Calculated properties

TASK gives Ag2In3AsS4 [Cmc21, #36] a calculated band gap of 1.29 eV.
r2SCAN predicts that MnTe (manganese telluride) [Pm-3m, #221] has a calculated band gap of 0.00 eV. Experiment gives MnTe (P63/mmc) a band gap of 1.27 eV.
HSE06 gives LuAuGe [F-43m, #216] (remark: without spin-orbit coupling) a calculated band gap of 0.27 eV.
HSE06 gives AgCuAl2Te4 [I-4] a calculated band gap of 2.13 eV.